Computed values

When Y2AlC (R-3m) is calculated with rMS-RPBEl, the electronic density of states near the Fermi level (within about 0.2 eV) is 0.634 states/eV per atom and the mean magnitude of the group velocity on the Fermi surface is 3.288 10⁵ m/s. We ran TASK on FeCo4Mn (P3m1) and found that its electronic density of states near the Fermi level (within about 0.2 eV) is 0.986 states/eV per atom, its spin polarization around the Fermi energy is -75.31 % and its maximum site-projected spin moment is 3.673 μ_B. We ran r2SCAN on Pd3CuIn2 (P4/mmm) and found that its electronic density of states near the Fermi level (within about 0.2 eV) is 0.364 states/eV per atom, its isotropically averaged Drude plasma energy is 6.818 eV, its ħω_p,ab is 7.133 eV, its unscreened plasma frequency along c is 6.141 eV, its bulk resistivity × MFP, directional mean is 9.683 10⁻¹⁶ Ω m² and its basal-plane ρλ is 9.168 10⁻¹⁶ Ω m². We ran HSE06 on W3Mo5 (P4mm) (remark: doubtful) and found that its electronic density of states near the Fermi level (within about 0.2 eV) is 0.400 states/eV per atom. When TlPd5As (P4/mmm) (on the lattice of CdPd5As) is calculated with LDA, the electronic density of states near the Fermi level (within about 0.2 eV) is 0.152 states/eV per atom. We ran HSE06 on CoAl2 (Fm-3m) and found that its electronic density of states near the Fermi level (within about 0.2 eV) is 0.494 states/eV per atom, its mean magnitude of the group velocity on the Fermi surface is 7.435 10⁵ m/s, its shear modulus (VRH average) is 52.03 GPa, its VRH Young's modulus is 137.5 GPa, its elastic constant C11 is 208.4 GPa and its elastic constant C12 is 88.46 GPa. We ran TM on PdTe2 (P-3m1) (-2.25% uniaxial strain along [0001]) and found that its electronic density of states near the Fermi level (within about 0.2 eV) is 0.487 states/eV per atom, its mean magnitude of the group velocity on the Fermi surface is 6.527 10⁵ m/s, its strain energy is 1.836 meV per atom and its σ (uniaxial, tension positive) is -1.022 GPa. We ran r2SCAN on Zr2TiRh3 (P4/mmm) and found that its electronic density of states near the Fermi level (within about 0.2 eV) is 0.921 states/eV per atom, its isotropically averaged Drude plasma energy is 3.949 eV, its ħω_p,ab is 4.484 eV, its unscreened plasma frequency along c is 2.562 eV, its bulk resistivity × MFP, directional mean is 11.75 10⁻¹⁶ Ω m² and its basal-plane ρλ is 9.426 10⁻¹⁶ Ω m². When Ti2NbSn (P4/mmm) is calculated with LDA, the electronic density of states near the Fermi level (within about 0.2 eV) is 0.767 states/eV per atom and the mean magnitude of the group velocity on the Fermi surface is 3.415 10⁵ m/s. When In3BSbAs3 (R3m) is calculated with PBEsol, the electronic density of states near the Fermi level (within about 0.2 eV) is 0.034 states/eV per atom, the shear modulus (VRH average) is 30.35 GPa, the VRH Young's modulus is 78.12 GPa, the elastic constant C11 is 100.8 GPa, the elastic constant C12 is 38.36 GPa and the elastic constant C13 is 35.55 GPa. We ran LDA on iridium (uniaxial strain ε = -2.25% along [111]) and found that its electronic density of states near the Fermi level (within about 0.2 eV) is 0.895 states/eV per atom, its mean magnitude of the group velocity on the Fermi surface is 8.016 10⁵ m/s, its isotropically averaged Drude plasma energy is 10.92 eV, its ħω_p,ab is 10.93 eV, its unscreened plasma frequency along c is 10.88 eV and its bulk resistivity × MFP, directional mean is 3.639 10⁻¹⁶ Ω m². Experiment gives Ir (Fm-3m) a product of resistivity and mean free path of 3.8 10⁻¹⁶ Ω m² (film, 295 K, by Fuchs' model, Fuchs-Sondheimer fit of resistivity against thickness). We ran SOGGA11 on CaCrF6 (R-3m) (keeping the SrCrF6 lattice) and found that its electronic density of states near the Fermi level (within about 0.2 eV) is 0.989 states/eV per atom, its spin polarization around the Fermi energy is 100 % and its maximum site-projected spin moment is 1.948 μ_B. We ran LDA on rock-salt tantalum(IV) carbide (Fm-3m) (uniaxial strain ε = +4.5% along [110]) and found that its electronic density of states near the Fermi level (within about 0.2 eV) is 0.317 states/eV per atom, its mean magnitude of the group velocity on the Fermi surface is 9.278 10⁵ m/s, its isotropically averaged Drude plasma energy is 8.180 eV, its bulk resistivity × MFP, directional mean is 6.992 10⁻¹⁶ Ω m² and its σ (uniaxial, tension positive) is 20.79 GPa. As measured, unstrained TaC (Fm-3m) has a plasma energy of 7.9 eV (fit to optical phase data). When CeCuSi (P63/mmc) is calculated with HSE06, the electronic density of states near the Fermi level (within about 0.2 eV) is 0.158 states/eV per atom, the spin polarization around the Fermi energy is 44.63 % and the maximum site-projected spin moment is 0.996 μ_B. Experimentally, CeCuSi (P63/mmc) has an ordered moment of 1.25 μB (polycrystal, for Ce, 2.5 K, neutron powder diffraction). When B3AlP2Sb2 (P3m1) is calculated with HSE06, the electronic density of states near the Fermi level (within about 0.2 eV) is 0.150 states/eV per atom. We ran SG4 on CdTiTa (P4/nmm) and found that its electronic density of states near the Fermi level (within about 0.2 eV) is 0.762 states/eV per atom.